DFT results

1. C49 HfGe2, [001] axis strained by +2%, remaining dimensions unchanged: GGA-PBEsol lowest optical-branch frequency at the BZ center (negative for an imaginary mode) 68.47 cm^-1
2. CrB2 (space group R-3m, #166), cell parameters taken from MoB2: PET-OMat-S (machine-learned potential) lowest optical-branch frequency at the BZ center (negative for an imaginary mode) 192.3 cm^-1
3. AgIn5S8 (space group P-42m): GGA-PBEsol average volume per atom 24.9 Å3/atom
4. TaW (space group Cmmm, #65): BLYP theoretical band-gap energy 0.00 eV
5. LaGeAl (space group P63/mmc, #194): GGA-PBEsol heat of formation -0.72 eV atom⁻¹
6. Na2Ag2Br3I (space group C2, #5): GGA-PBEsol heat of formation -0.95 eV atom⁻¹
7. Sn2Ge7Si (space group Imm2): HSE average volume per atom 24.8 Å3/atom
8. MgZnHg4Se4Te2 (space group Cm, #8): HISS theoretical minimum vertical band gap 1.044 eV
9. beta-Mg2P2O7: HSE lowest optical-branch frequency at the BZ center (negative for an imaginary mode) 74.89 cm^-1
10. CdInPSe (space group R3m, #160): mBJ m_e* 0.13 m0
11. LiVF6 (space group C2/m, #12): r²SCAN lattice constant b 5.349 Å, ρ 2.820 g/cc, average nearest-neighbor distance ⟨d_NN⟩ 1.807 Å, β angle of the conventional unit cell 125.1 deg, min. V–1NN distance 1.779 Å, longest V bond length in the first coordination shell 1.780 Å
12. Sc2HfN3 (space group P-3m1, #164): GGA-PBEsol basal-plane resistivity scaling figure of merit (ρ_0λ) 12.93 10⁻¹⁶ Ω m², VRH Poisson's ratio 0.193, polycrystalline longitudinal elastic wave velocity v_l 7.862 km/s, polycrystalline transverse sound velocity 4.849 km/s, θ_D^el 711.7 K
13. bcc Nb: PBEsol+DMFT largest long-lived d-shell local moment in the paramagnetic state 0.147 μ_B, largest instantaneous d-shell magnetic moment 1.747 μ_B, quasiparticle mass enhancement 1.121
14. ZrGe (space group Pnma): GGA-PBEsol heat of formation -0.91 eV atom⁻¹
15. CsRbGe2F6 (space group Pm, #6): HSE average volume per atom 22.6 Å3/atom
16. ZrMoGe2Si2 (space group C2/m): AM05 DOS within ~0.2 eV of E_F 0.315 states/eV per atom
17. zinc blende AlAs (space group F-43m, #216), shear strain of +4.5% between the [001] and [110] directions: RS-DDH theoretical band-gap energy 1.87 eV [observed: unstrained AlAs (F-43m): band gap 2.16 eV]
18. Zr2TiS6 (space group C2/m, #12): rVV10 average volume per atom 22.0 Å3/atom
19. BaSrZr2O6 (space group R3, #146): rigid-ion Morse (force field) polycrystalline transverse sound velocity 2.932 km/s, θ_D^el 387.0 K
20. LuScCS (space group R3m, #160): GGA-PBEsol DOS within ~0.2 eV of E_F 0.079 states/eV per atom, polycrystalline shear modulus in the Voigt-Reuss-Hill approximation 93.18 GPa, E_VRH 223.7 GPa, c11 249.6 GPa, c12 65.95 GPa, c13 63.49 GPa
21. KTlSeS (space group Ima2, #46), uniaxial strain ε = +0.75% along [010]: MS-PBEl strain energy 0.094 meV/atom, axial stress under uniaxial loading (tensile positive) 0.183 GPa
22. NbW (space group Fd-3m, #227), uniaxial strain ε = -3% along [001]: r²SCAN ρ 13.88 g/cc, average nearest-neighbor distance ⟨d_NN⟩ 2.782 Å, min. W–1NN distance 2.782 Å, longest W bond length in the first coordination shell 2.782 Å, mean strain normal to the load axis 0.955 %
23. LaScPt2 (space group Amm2, #38), cell parameters taken from LaYPt2: GGA-PBEsol lowest optical-branch frequency at the BZ center (negative for an imaginary mode) 43.72 cm^-1
24. PtHgF6 (space group R-3, #148): LDA+U (remark: doubtful) m_e* 0.60 m0